compound & space group & theory & mean atomic volume [Å3/atom] & lab value \\
\hline
Mg2B3C3 & P63/mcm & r2SCAN meta-GGA & 9 & - \\
potassium tetrafluoroaluminate & #127 & r²SCAN+rVV10 & 13 & volume 13.05 Å³/atom (diffraction) \\